compound; symmetry; system; experimental value; functional; remark; result
W2MoSiGe5; C2; -; -; PET-MAD-S 1.6+D3(BJ) (machine-learned potential); -; mean atomic volume 14.4 Å3/atom
C49 ZrSi2; -; (001) face, t_film = 9.2 Å; -; PET-OMat-S (machine-learned potential); -; surface formation energy 1.53 J/m²
RhCo; P-6m2; -; -; r2SCAN+rVV10; -; "DOS within ~0.2 eV of E_F 0.786 states/eV per atom; average Fermi velocity 4.485 10⁵ m/s; spin polarization P close to the Fermi level -51.11 %; maximum local spin moment 2.188 μ_B"
beta-Ga2Se3; Cc; (010) surface, 5.8 Å film; -; PBE+D3(BJ); -; surface formation energy 0.52 J/m²
InAl3AsBi3; Cm; (010) face, t_film = 8.9 Å; -; LDA; -; theoretical band gap 0.69 eV
In2Ga2SSe3; Cm; -; -; LDA; doubtful: it includes the strain energy of another functional's geometry; ΔH_f -0.56 eV per atom
CaH12O6I2; P321; sulfur substituting for iodine, 1 in every 4 substituted; -; PBEsol; -; "a-axis lattice constant 8.304 Å; unit-cell parameter c 3.928 Å; average distance from the dopant site to its 6 nearest neighbors 2.347 Å; relative variation of the volume per atom -4.285 %"
SnGe; C2/m; (100) face, t_film = 5.4 Å; -; PBE; doubtful; DOS within ~0.2 eV of E_F 0.436 states/eV per atom
fluorite CdF2; Fm-3m; (110) surface, 21.0 Å film; -; PBEsol; -; surface formation energy 0.58 J/m²
TlIn3SbBi3; Amm2; -; -; MACE-MPA-0 (machine-learned potential); -; ΔH_f 0.01 eV per atom
CuAl3; Pm-3m; (111) face, t_film = 6.8 Å; -; PBEsol; doubtful; DOS within ~0.2 eV of E_F 0.415 states/eV per atom
LaCoSi; -; (100)-oriented film, approximately 8 Å thick, indexed in the unit cell of the ordered structure; -; PBE; -; "a-axis lattice constant 4.045 Å; b lattice parameter 7.365 Å; average nearest-neighbor distance 2.464 Å; geometric thickness (center to center of the outermost atoms) 6.382 Å"
monoclinic AlNbO4; -; -; a = 12.156, b = 3.735, c = 6.489 Å (X-ray powder diffraction, on the paper's own axes); PBE; -; "ρ_calc 4.228 g/cm3; average nearest-neighbor distance 1.874 Å; a-axis lattice constant 12.25 Å; b lattice parameter 3.790 Å; unit-cell parameter c 6.535 Å; lattice angle β of the conventional cell 107.8 degrees"
GaSBr; Pmmn; two-dimensional (2D) nanosheet, layer number N = 1; -; PBE+D3(BJ)+SOC; -; EA 4.90 eV
MgZnGe2O6; C2/c; -; -; PBE+D3(BJ); doubtful: it includes the strain energy of another functional's geometry; alloy formation enthalpy from the C2/c parent compounds MgGeO3 and ZnGeO3 -5.684 meV/atom
InAl2P3; P3m1; (11-20) face, t_film = 8.0 Å; -; PBE; -; surface formation energy 0.72 J/m²
Cu2SeSO8; Amm2; -; -; MACE-MPA-0 (machine-learned potential); -; mean atomic volume 12.5 Å3/atom
TaMoS4; -; two-dimensional (2D) nanosheet; -; PBE; -; DOS within ~0.4 eV of E_F 0.429 states/eV per atom
CsCrAsPTe7; P1; -; -; PW91; -; magnetic moment per atom 0.27 μB per atom
InGaAl4As6; P2; sulfur substituting for arsenic (next to 4 Al), 1 in every 12 substituted; -; LDA; doubtful: it includes the strain energy of another functional's geometry; ΔE_sub -0.02 eV
L12 Ni3Pt; Pm-3m; (111) face, t_film = 8.3 Å; -; PBEsol; -; magnetic moment per atom 0.63 μB per atom
Ba2ZrSnP2Cl2; -; two-dimensional (2D) nanosheet; -; HSE06; doubtful; EA 2.87 eV
InGaPAs; Cm; Te substituting for As (next to 3 Ga and 1 In), 12.5% Te; -; PBE; -; theoretical energy gap between occupied and unoccupied states 0.000 eV
Bi2O2S; I4/mmm; (101) surface, 11.1 Å film; -; HSE06@PBE; -; EA 2.90 eV
Cu2GaAlO4; C2/m; (010) face, t_film = 4.4 Å; -; PBE; -; EA 3.95 eV
rock-salt ThN; Fm-3m; S substituting for N, 1 in 16; -; PBEsol; -; DOS within ~0.4 eV of E_F 0.434 states/eV per atom
LiTi3S6; P-3m1; tin substituting for titanium (site 2 of 2), 1 in every 9 substituted; -; MACE-MPA-0 (machine-learned potential); doubtful: it includes the strain energy of another functional's geometry; ΔE_sub 3.29 eV
HfTiO4; P-421m; (100) surface, 4.7 Å film; -; AM05; -; IP 7.57 eV
bcc Li; -; -; shear modulus 4.3 GPa (bcc), Young's modulus 11.8 GPa, C11 13.5 GPa (cubic, single crystal, 298 K, adiabatic), C12 11.3 GPa (single crystal), C44 10.8 GPa (single crystal); PBEsol; -; "DOS within ~0.4 eV of E_F 0.491 states/eV per atom; arithmetic mean of the Voigt and Reuss shear moduli 4.29 GPa; Hill Young's modulus E_H 11.65 GPa; single-crystal elastic constant C11 14.76 GPa; single-crystal elastic constant C12 13.26 GPa; single-crystal elastic constant C44 10.96 GPa"
Hf2TiVN4; P2/m; tin substituting for vanadium, 1 in every 4 substituted; -; PBEsol; doubtful: it includes the strain energy of another functional's geometry; ΔE_sub 5.62 eV
IrPtGeSi; Pmn2_1; (100) face, t_film = 5.4 Å; -; PW91; doubtful: it includes the strain energy of another functional's geometry; surface formation energy 1.71 J/m²
MgO; Fm-3m; As substituting for O, 1 in 16; -; PBE; -; "total spin magnetic moment of the cell 1 μ_B; maximum local spin moment 0.777 μ_B"